crystal  space group  method  volume [Å³ per atom]  experimental value
Cs2CuFeO4  I-4, tetragonal  r²SCAN+rVV10  18  -
La2NiRuO6  P21/c  HSE  12  volume = 12.28 Å³/atom (diffraction)
AgAuHgP2  Cmcm, orthorhombic  r²SCAN+rVV10  21  -
NaGaH4  P3121, trigonal  r²SCAN  13  NaGaH4 (Cmcm): volume = 13.32 Å³/atom (diffraction)